PET-MAD-S 1.6 (machine-learned potential) run on ordered Mg0.5Hg0.5S (P-4m2), same cell size and shape as CdHgS2 (remark: without LO-TO splitting) finished: top optical phonon = 312 cm-1
LAK run on HgS (P3121) (remark: doubtful: it includes the strain energy of another functional's geometry) finished: energy of formation = 0.18 eV/atom; vs expt.: formation enthalpy = -58.2 kJ/mol (α (cinnabar), 298 K)
LDA run on TiTaGe2 (P4/mmm) finished: volume = 15.6 Å³/atom
PBEsol run on HfF2 (I4/mmm) finished: energy of formation = -2.21 eV/atom
PBEsol run on B3 beryllium telluride, 2 GPa finished: lattice constant a = 5.554 Å, density = 5.296 g/cm³, mean distance to the nearest neighbour = 2.405 Å, shortest distance from Be to its first shell of neighbours = 2.405 Å, longest distance from Be to its first shell of neighbours = 2.405 Å, change in volume = -3.068 %; vs expt.: BeTe (sphalerite, F-43m) at ambient pressure: a = 5.626 Å (298 K); BeTe (zincblende, F-43m) at ambient pressure: density = 5.09 g/cm³ (calculated (X-ray) density)
mBJ run on ZrPtGe (F-43m), -3% uniaxial strain along [110] finished: computed smallest direct gap = 1.744 eV
PET-OMAD-S (machine-learned potential) run on delafossite copper indium oxide, 6 GPa finished: volume = 13.1 Å³/atom; vs expt.: CuInO2 (R-3m) at ambient pressure: volume = 13.60 Å³/atom (diffraction)
PBE run on rock-salt AgCl (Fm-3m) finished: volume = 22.0 Å³/atom; vs expt.: volume = 21.33 Å³/atom (diffraction)
LDA run on Cu3SbTe4 (P-43m) finished: volume = 23.0 Å³/atom
rSCAN run on Sc2BC2 (I4/mmm) finished: computed band gap = 0.00 eV
MACE-MPA-0 (machine-learned potential) run on BeCdSSe (P3m1) (remark: without LO-TO splitting) finished: top optical phonon = 517 cm-1
PBE+D3(BJ) run on AlBNP (R3m), applied [1-100]–[0001] shear of +4.5% finished: bulk modulus = 172 GPa
MS2 run on O3-NaRhO2 (R-3m), -3% biaxial strain in the (0001) plane finished: mean electron mass = 0.77 m_e
PET-OMAD-S (machine-learned potential) run on rock-salt RbF (Fm-3m), at 3 GPa (remark: without LO-TO splitting) finished: top optical phonon = 183 cm-1; vs expt.: RbF (Fm-3m) at ambient pressure: highest zone-centre phonon = 156 cm⁻¹ (far-infrared reflection)
SevenNet-l3i5+D3(BJ) (machine-learned potential) run on ScGaAl2N4 (P4mm) finished: lowest optical phonon at the zone centre (negative if imaginary) = 142.2 cm⁻¹
r²SCAN run on beta1-Cu3Al (Fm-3m), at 10 GPa finished: volume = 11.4 Å³/atom